DFT results

At the r2SCAN+U level, KCu3Ni3ScP8O28 (space group P2) (remark: the magnetic order is undecided) shows a net magnetic moment μ of 0.02 μB per atom.
At the r2SCAN level, an InLuSr3O6(11-20) slab (space group R-3c) shows an ionization energy of 3.90 eV.
According to r2SCAN, Ta55Sb8Se10 (space group C2) has a shear modulus of elasticity of 35 GPa and a Young's modulus of 95 GPa.
At the learned potential, on a structure that it relaxed and DFT didn't level, a C40 niobium disilicide(0001) slab (space group P6222) shows an adsorption energy of CO predicted by a machine-learned interatomic potential on its own optimized structure, with no DFT optimization of -1.42 eV.
According to r2SCAN+rVV10, SrTh2SnBiSb (space group P3m1) has a ΔEf of -0.95 eV per atom.
As measured, the (111) surface of TiPt3 (Pm-3m) has a work function of 5.02 eV (single crystal, (111) face, ultraviolet photoelectron spectroscopy). According to r2SCAN, the (111) surface of L12 TiPt3 (space group Pm-3m) has a work function φ of 5.25 eV.
According to r2SCAN+rVV10, AcTe2 (space group P21/c) has a compression modulus of 51 GPa.
At the r2SCAN level, InSi24As8 (space group P-3m1) shows a shear modulus of elasticity of 22 GPa and a Young's modulus of 53 GPa.
At the derived from a search for surface states (r2SCAN+rVV10) level, Mg9Sb2AsN3 (space group Cmmm) (remark: may differ on a face or cut of like energy) shows a bulk bandgap retention at the surface with a semilocal functional of 87 %.
According to r2SCAN, Os4Ac3Ge13 (space group I-4m2) has a ΔEf of -0.24 eV per atom.
At the r2SCAN level, H_i in alpha-molybdenum disilicide shows a H binding energy (one added atom) of -1.50 eV, a V(host + one H atom) − V(host) of 3.4 Å3 and a ΔM_tot of the cell on adding one H atom of 0.00 Bohr magnetons.
At the r2SCAN level, the (110) surface of Ni3ZnN (space group Pm-3m) (no spin) shows a work function φ of 4.73 eV.
At the r2SCAN level, a Ru3Zr3SiP2(20-21) slab (space group P-62m) shows a work function φ of 4.01 eV.
At the r2SCAN level, SrGd3YSi3O13 (space group P63) shows a ΔEf of -3.54 eV per atom.
At the r2SCAN level, Zr3Li2N4 (space group P3m1) shows a crystallographic density Dx of 5.68 g/cc, an E_hull (compound itself excluded from the hull) of 122 meV atom⁻¹, an E_coh of 5.85 eV per atom and a density of states at the Fermi energy of 0.17 per eV per atom.
According to PBEsol, Zn4Er3Si4 (space group C2/m) has a compression modulus of 88 GPa.
At the r2SCAN level, MgBe2P2O8 (space group C2/c) shows a crystallographic density Dx of 2.71 g/cc, an E_hull (compound itself excluded from the hull) of 17 meV atom⁻¹ and an E_coh of 5.73 eV per atom.
According to r2SCAN, MoLa3N5 (space group I4/mcm) has an average volume per atom of 15.7 Å³/atom.
At the r2SCAN level, PtZr3 (space group P42/nbc) (spin-unpolarized) shows an average volume per atom of 21.1 Å³/atom.
At the r2SCAN level, AlSrBaSbO6 (space group F-43m) shows a crystallographic density Dx of 6.39 g/cc, an E_hull (compound itself excluded from the hull) of 29 meV atom⁻¹ and an E_coh of 5.44 eV per atom.
In experiments on SiS2 (I-42d), the volume is 21.34 Å³/atom (diffraction). According to HSE06+D3, silicon disulfide (space group P42/nmc) has an average volume per atom of 20.8 Å³/atom.
According to r2SCAN, a SnRu2LaN(112) slab (space group Cmcm) has a γ_surf of 1.24 J/m².
According to r2SCAN, CuTa2GeSi2As (space group P4/nmm) has an average volume per atom of 15.2 Å³/atom.
At the HSE06 level, Lu16O23 (space group P1) shows a calculated band gap Eg of 2.13 eV.
At the r2SCAN level, a Sc2MgO4(311) slab (space group Fd-3m) shows a γ_surf of 1.63 J/m².
At the r2SCAN level, Al7Co8 (space group P-3m1) shows a shear modulus of elasticity of 130 GPa and a Young's modulus of 318 GPa.
At the r2SCAN, against HSE06's band edges level, interstitial H in PbMg11Te12 (space group P3m1) shows a depth of the donor charge transition level from the CBM of 1.55 eV, an acceptor level above the VBM of 0.55 eV, a depth of the defect's deepest level from the nearer band edge of 0.55 eV and an E_f(H_i⁺, EF = E_VBM) of 1.18 eV.
At the HSEsol level, Ag31AuS8O32Te8 (space group R3) shows a calculated band gap Eg of 1.62 eV.
According to r2SCAN+U, Co3CaAs8O16 (space group P2) has a compression modulus of 60 GPa.
According to the study of doping limits (r2SCAN+rVV10, against HSE06's band edges), GaSrSbO (space group R3m) has a VBM-referenced Fermi energy at the hole-doping limit of -0.99 eV and an upper limit of the Fermi level under n-type doping, measured down from the CBM of 0.05 eV.
At the r2SCAN level, V_Ni^{0} in Pt2Ni4W3 (space group Cmcm) (nickel-rich environment) shows an E_f of 1.93 eV.
At the HSE06 level, CaNaHO (space group P21/m) shows a calculated band gap Eg of 5.11 eV.